First-principles data

* VRh (P2/m, monoclinic): PET-OMat-S (machine-learned potential) bulk modulus 219 GPa
* PbRuTeO6 (P312, trigonal), under an applied pressure of 5 GPa: DFT-HSE06 lowest optical phonon at the zone centre (negative if imaginary) 84.97 cm⁻¹
* Mo4GeSn3 (P-43m, cubic): DFT-HSE06 lowest optical phonon at the zone centre (negative if imaginary) -42.47 cm⁻¹
* Na5InO4 (P2/m, monoclinic): DFT-HSE06 calculated band gap 2.90 eV
* GaSb (Fm-3m, cubic): WC density of states within about 0.2 eV of the Fermi level 0.572 states/eV per atom, mean Fermi velocity 11.58 10⁵ m/s
* Gd2O3 (R-3c): MACE-MPA-0 (machine-learned potential) volume 15.6 Å³/atom [experiment: Gd2O3 (Ia-3): volume 15.70 Å³/atom (diffraction)]
* CaCdAg4 (F-43m, cubic): r2SCAN-L volume 20.8 Å³/atom
* BaSrMoWO8 (I-4m2, tetragonal): DFT-PBEsol formation energy -2.63 eV/atom